DFT results

At the WC level, AlHf4Pb in I422, No. 97 shows a calculated bandgap of 0.0 eV.
According to DFT-r2SCAN, CdMgS4Zn2 in I-42m, No. 121 (-0.75% uniaxial deformation along [110]) has a calculated bandgap of 2.6 eV.
According to DFT-HSE06, CdF6Tl2Zn in Fm-3m, No. 225 has a calculated bandgap of 5.2 eV.
At the HSE06+D3(BJ) level, HfSe4Sn in Cm, No. 8 shows a calculated bandgap of 1.1 eV.
At the DFT-PBEsol level, Pt2V in Cmcm, No. 63 shows a calculated bandgap of 0.0 eV.
According to DFT-HSE06, GaLaNSi in P4/nmm, No. 129 has a calculated bandgap of 0.0 eV.
At the DFT-HSE06 level, B19 PtTi (+4.5% uniaxial deformation along [001]) shows a calculated bandgap of 0.0 eV.
According to DFT-HSE06, VTiSn2C4 in P3m1 has a calculated bandgap of 0.0 eV.
According to DFT-HSE06, O3PbSr in R-3, No. 148 (lattice parameters set to BaPbO3 values) has a calculated bandgap of 2.5 eV. In the lab, unstrained O3PbSr (Pnma) shows a band gap of 1.76 eV (optical).
According to optB88-vdW+U, corundum V2O3 in R-3c (-3% biaxial strain in the (10-10) plane, other dimensions held) has a calculated bandgap of 0.0 eV. Experiment gives unstrained V2O3 (phase not stated) a band gap of 0.66 eV (70 K).
At the DFT-HSE06 level, Sn2SiC in Cm shows a calculated bandgap of 0.0 eV.
At the LDA+U+SOC level, LiNaNi2O4 in P-1, No. 2 shows a calculated bandgap of 0.4 eV.
At the PBEsol+U level, Ga3O7V in R3m, No. 160 (under biaxial strain of -1% in the (11-20) plane) shows a calculated bandgap of 3.5 eV.
According to DFT-HSE06, Sb3Al2N5 in I-4m2 (on the lattice of In3Al2N5) has a calculated bandgap of 0.0 eV.
According to DD-r²SCANH, SZn in P3m1, No. 156 (under biaxial strain of -1% in the (10-10) plane) (remark: doubtful: the k-mesh, or the interpolation on it, may be too coarse) has a calculated bandgap of 3.9 eV. In experiments on unstrained SZn (phase not stated), the band gap is 3.7 eV (0 K).
At the DFT-HSE06 level, CuGeRh2 in Fm-3m, No. 225 shows a calculated bandgap of 0.0 eV.